DFT results

[HSE12s] GeGaSbSe, sheet: calculated max. energy gap near E_F = 1.463 eV, calculated energy gap between occupied and unoccupied states = 1.463 eV
[DFT-HSE06] MnNaK2Cl6 (space group #87), Sr_{K}, 1/6 substitution: calculated max. energy gap near E_F = 2.231 eV, calculated energy gap between occupied and unoccupied states = 0.529 eV, net spin magnetic moment per cell = 13 μB, maximum spin magnetic moment on a single atom = 4.544 μB
[DFT-PBEsol] SnPbRb2F6 (space group #146): calculated max. energy gap near E_F = 3.603 eV, calculated energy gap between occupied and unoccupied states = 3.603 eV
[HSE06+D3(BJ)] CuCNS (space group #186), Se_{N}, 1/8 substitution: calculated max. energy gap near E_F = 1.520 eV, calculated energy gap between occupied and unoccupied states = 0.262 eV, net spin magnetic moment per cell = 1 μB, maximum spin magnetic moment on a single atom = 0.347 μB; vs measured: undoped CuCNS (P63mc): band gap 3.6 eV